vdW-DF3-opt1 gives ramsdellite TiO$_{2}$ (Pnma, #62) (+2.4% isotropic strain within the (100) plane) a V/N of 12 Å³/atom. Experimentally, unstrained TiO2 (Pnma) has a volume of 11.43 Å³/atom (diffraction).
r2SCAN meta-GGA predicts that Gd$_{3}$As$_{2}$Bi (P$\bar{3}$m1, #164) has a formation enthalpy of -1.5 eV atom⁻¹.
optPBE-vdW predicts that SrCu$_{2}$Te$_{2}$ (Fmmm, #69) has a V/N of 25 Å³/atom.
r2SCAN meta-GGA predicts that Ag2ZnGeS3Te (Cm) has a mean distance between the germanium site and the 4 closest atoms of 2.337 Å.
r2SCAN meta-GGA predicts that Ni$_{4}$ZnAl$_{3}$ (P4/mmm, #123) has a unit cell dimension a of 2.860 Å, a lattice constant c of 11.44 Å, a theoretical density of 6.764 g cm⁻³ and an average distance from each atom to its closest neighbor of 2.468 Å.
SevenNet-l3i5 (machine-learned potential) gives MgMo2Au3 (P4/mmm) a lowest q = 0 optical phonon frequency ν$_{opt}$ (minus sign if imaginary) of 48.28 cm^-1.
HSE06 hybrid DFT gives ordered Cu$_{2}$Al$_{0.5}$Ga$_{0.5}$S$_{3}$ (Cm, #8) (+1.2% isotropic strain within the (001) plane) a DOS near E$_{F}$ (about ±0.4 eV) of 0.389 states/eV per atom, an energy relative to the unstrained structure of 2.254 meV per atom and an average in-plane stress (tensile positive) of 1.581 GPa.
rev-vdW-DF2 gives AgCuAsO$_{4}$ (I$\bar{4}$, #82) (+3% [100]/[001] shear strain) a maximum local spin moment of 0.535 Bohr magnetons.
DFT (PBEsol) predicts that PbSi4C (Imm2) (-3.6% uniaxial strain along [010]) (remark: without LO-TO splitting) has a highest phonon wavenumber at q = 0 (without LO–TO splitting) of 638 cm^-1.
HSE06 hybrid DFT predicts that Cs4AuHCl2 (P2/m) (+0.5% uniaxial strain along [010]) has a V/N of 44 Å³/atom.
MACE-MPA-0 (machine-learned potential) gives La2GeTiO6 (R-3) a formation enthalpy of -2.9 eV atom⁻¹.
rVV10 predicts that N$_{2}$Te$_{3}$O$_{2}$ (C2/c, #15) (remark: doubtful) has a DOS near E$_{F}$ (about ±0.4 eV) of 0.207 states/eV per atom.
PBEsol+D3(BJ) gives BaSeI (Immm, #71) a calculated band gap E$_{g}$ of 2.1 eV.
MEAM (force field) predicts that CoNi4 (Immm) has a bulk modulus K of 197 GPa.
HSE06 hybrid DFT gives La$_{3}$YO (Pm$\bar{3}$m, #221) (1 GPa) a V/N of 28 Å³/atom.
DFT (PBEsol) gives Nb10SnPb (C2/m) (-1.5% uniaxial strain along [100]) a DOS near E$_{F}$ (about ±0.4 eV) of 0.832 states/eV per atom, an energy relative to the unstrained structure of 1.712 meV per atom and a uniaxial stress (+ tensile, − compressive) of -2.135 GPa.
r2SCAN meta-GGA gives Al2STeSe (Cc) a theoretical density of 3.604 g cm⁻³, an average distance from each atom to its closest neighbor of 2.332 Å, a unit cell dimension a of 7.036 Å, a lattice parameter b of 11.70 Å, a lattice constant c of 7.014 Å and an interaxial angle β in the conventional cell of 110.9 °.
mBJ gives InAl2As3 (Imm2) (-3.6% biaxial strain in the (001) plane, other dimensions held) a calculated min. direct gap of 1.983 eV.
r2SCAN meta-GGA predicts that ordered Hf$_{0.25}$Zr$_{0.75}$B (Cm, #8) (remark: without LO-TO splitting) has a highest phonon wavenumber at q = 0 (without LO–TO splitting) of 605 cm^-1.
HSE06 hybrid DFT predicts that Ruddlesden-Popper Sr3Fe2O6 (I4/mmm) (+3% shear strain between [001] and [110]) (remark: not the ground state; doubtful) has a calculated band gap E$_{g}$ of 1.3 eV.
DFT (PBEsol) gives KInS (Pnma, #62) a bulk modulus K of 32 GPa.
HSE06 hybrid DFT gives Ba$_{2}$YAsO$_{6}$ (Fm$\bar{3}$m, #225) a calculated min. direct gap of 5.399 eV.
rev-vdW-DF2 gives TaN (P$\bar{6}$2m, #189) (8 GPa) a calculated band gap E$_{g}$ of 0.0 eV. Experimentally, TaN (ε, hexagonal, P-62m) at ambient pressure has a band gap of 0 eV (a metal, no gap).
DFT (PBEsol) gives Li2O (P42/mnm) (started as P42/mnm) (remark: without LO-TO splitting) a highest phonon wavenumber at q = 0 (without LO–TO splitting) of 702 cm^-1. Measurements on Li2O (antifluorite, Fm-3m) find a highest zone-centre phonon of 520 cm⁻¹ (powder, Raman spectroscopy).
DFT (PBEsol) predicts that InGa$_{4}$P$_{2}$Bi$_{3}$ (R3m, #160) has a lowest q = 0 optical phonon frequency ν$_{opt}$ (minus sign if imaginary) of 23.70 cm^-1.
PET-MAD-S 1.6+D3(BJ) (machine-learned potential) gives TiSnPtS$_{6}$ (P3m1, #156) (+5.4% [1$\bar{1}$00]/[11$\bar{2}$0] shear strain) (remark: without LO-TO splitting) a highest phonon wavenumber at q = 0 (without LO–TO splitting) of 385 cm^-1.
LAK predicts that AlNi$_{3}$Pt$_{4}$ (I4/mmm, #139) (remark: doubtful: it includes the strain energy of another functional's geometry) has a NiPt–AlPt mixing energy (P4/mmm endmembers as reference) of -59.24 meV per atom.
PET-MAD-S 1.6 (machine-learned potential) gives BaHfF$_{6}$ (R$\bar{3}$m, #166) a formation enthalpy of -4.2 eV atom⁻¹.
HSE06 hybrid DFT predicts that ordered Mg$_{0.25}$Cd$_{0.25}$Zn$_{0.5}$S (R3m, #160) has a calculated band gap E$_{g}$ of 2.8 eV.
MN12-SX predicts that NbNi2 (Cmcm) (+1.6% biaxial strain in the (001) plane) has a calculated band gap E$_{g}$ of 0.0 eV.
mBEEF gives ordered Sn$_{0.5}$Ge$_{0.5}$S$_{0.5}$Te$_{0.5}$ (Pm, #6) (-1% isotropic strain within the (100) plane) an average in-plane stress (tensile positive) of -0.510 GPa.
GW (G0W0 from HSE06) predicts that ordered Mg$_{0.5}$Zn$_{0.5}$Se (P$\bar{4}$m2, #115) (+1.5% [100]/[001] shear strain) has a calculated min. direct gap of 3.548 eV.